First-principles data

Co (cobalt) (Fm-3m) was studied in PBE, where its volume equals 10.8 Å³ per atom. Experimentally, it has a volume of 11.13 Å³/atom (291 K, diffraction).
Within CHGNet 0.3.0+D3(BJ) (machine-learned potential), ZrSe2 (P-3m1) (-4.5% uniaxial strain along [11-20]) (remark: without LO-TO splitting) is found to have a highest zone-center phonon frequency of 183 cm⁻¹.
Within LDA, β-gallium(II) sulfide (+3% equibiaxial strain in (0001)) (remark: without LO-TO splitting) is found to have a highest zone-center phonon frequency of 349 cm⁻¹. Experimentally, unstrained GaS (hexagonal layered, P63/mmc) has a highest zone-centre phonon of 360 cm⁻¹ (300 K, Raman spectroscopy).
Within SCAN, SrCu2Ge2 (I4/mmm) (on the lattice of LaCu2Ge2) is found to have a density of states within about 0.2 eV of the Fermi level of 0.296 states/eV per atom.
Within PBE+D3, MgZnO2 (P3m1) (-1% biaxial strain in the (0001) plane) is found to have an energy relative to the unstrained cell of 1.747 meV/atom and a mean in-plane stress, positive in tension of -2.032 GPa.
Within r2SCAN, Li3TlCr2F12 (P-3) is found to have a largest spin moment on one atom of 2.860 μB.
Within PET-OMat-S (machine-learned potential), B3N2P (P3m1) is found to have a formation energy of -0.56 eV per atom.
Within PBE+D3, Mg2SiO4 (magnesium orthosilicate) (P-3m1) (remark: doubtful: it includes the strain energy of another functional's geometry) is found to have an energy relative to the Pnma structure of 62.19 meV/atom.
MgS (P63mc) was studied in PBEsol, where its volume equals 22.5 Å³ per atom. When MgS (Fm-3m) is measured, the volume is 17.61 Å³/atom (diffraction).
Within PBE, Ca2Cd2O3S (P4/mmm) is found to have a formation energy of -1.85 eV per atom.
Ba3ZrSn2O9 (P4/mmm) was studied in PBEsol, where its volume equals 14.3 Å³ per atom.
GeSi2C3 (P3m1) (on the lattice of PbSi2C3) was studied in GW (G0W0 from PBE), where its theoretical band gap equals 2.00 eV.
Within rigid-ion Morse (force field), SnTi3O8 (P3m1) is found to have a volume of 24.6 Å³ per atom.
A sheet of WCrO6 (on the lattice of WMoO6) was studied in PBE (remark: doubtful), where its electron affinity equals 7.84 eV.
InAl2Sb2As (Imm2) was studied in PET-OMAD-S (machine-learned potential), where its volume equals 28.7 Å³ per atom.
CrCo2Al (Fm-3m) (+2.4% biaxial strain parallel to (001), zero out-of-plane strain) was studied in PBEsol, where its mean distance to the nearest neighbour equals 2.480 Å, its shortest distance from Co to its first shell of neighbours equals 2.480 Å and its longest distance from Co to its first shell of neighbours equals 2.480 Å.
Within r2SCAN, Ta3VO10 (Amm2) (-0.8% equibiaxial strain in (001)) is found to have a longest distance from Ta to its first shell of neighbours of 2.009 Å and a strain normal to the (001) plane of 0.543 %.
Within PBE, TiVO4 (Pmc21) (+2% biaxial strain parallel to (001), zero out-of-plane strain) is found to have a mean distance to the nearest neighbour of 1.851 Å, a shortest distance from O to its first shell of neighbours of 1.783 Å and a longest distance from O to its first shell of neighbours of 2.003 Å.
Within PBEsol, LiNb2AgO6 (R32) (+2% [0001] uniaxial strain) is found to have a volume of 11.4 Å³ per atom.
Sc3InAlN5 (Cm) (at the lattice parameters of Sc3GaAlN5) was studied in PBEsol, where its static dielectric constant equals 34.0.
HfTi2C2N (P-3m1) was studied in PBEsol, where its formation energy equals -1.27 eV per atom.
ScGaN2 (P4/mmm) was studied in PBE, where its shear modulus (Hill average) equals 133.9 GPa, its Young's modulus (Hill average) equals 326.1 GPa, its elastic constant C11 equals 396.7 GPa, its elastic constant C12 equals 59.09 GPa, its elastic constant C13 equals 127.5 GPa and its elastic constant C33 equals 310.2 GPa.
Ta3TiO8 (Immm) (at 20 GPa) was studied in PBEsol, where its lattice constant a equals 5.727 Å, its lattice constant b equals 6.725 Å, its lattice constant c equals 6.641 Å, its density equals 9.333 g/cm³, its mean distance to the nearest neighbour equals 1.951 Å and its mean distance from the Ti site to its 6 nearest neighbours equals 1.949 Å.
MgAg2GeTe4 (I-4) was studied in PBEsol, where its volume equals 30.9 Å³ per atom.
Within WC, Fe5NiO8 (F-43m) is found to have a net magnetic moment of 0.75 μB per atom.
An atomically thin sheet of TiPt2S2Se4 (uniaxial strain of +1% parallel to the shortest primitive vector) was studied in PBEsol, where its hole mass (harmonic mean over directions) equals 0.374 m_e, its energy relative to the unstrained cell equals 0.741 meV/atom and its uniaxial stress, positive in tension equals 0.715 N/m.
Within PBE+D3(BJ), 3R-tungsten disulfide (R3m) (+1.6% [11-20] uniaxial strain) is found to have a static dielectric constant of 11.9.
GaAl (P-3m1) (+3.6% equibiaxial strain in (0001)) was studied in LDA, where its density of states within about 0.2 eV of the Fermi level equals 0.383 states/eV per atom.
YGa3N4 (Cmmm) was studied in PBE (remark: doubtful), where its density of states within about 0.2 eV of the Fermi level equals 0.051 states/eV per atom.
HfZrCl8 (P2) was studied in PBE+D3(BJ) (remark: doubtful), where its mean electron effective mass equals 6.67 electron masses.
Within PET-OMAD-S (machine-learned potential), Si2GeSn (P3m1) (+1.5% equibiaxial strain in (0001)) (remark: without LO-TO splitting) is found to have a highest zone-center phonon frequency of 367 cm⁻¹.
Within PBE+D3(BJ), 1T-HfSe2 (P-3m1) (+3% biaxial strain in the (0001) plane) is found to have an energy relative to the unstrained cell of 16.72 meV/atom and a mean in-plane stress, positive in tension of 3.773 GPa.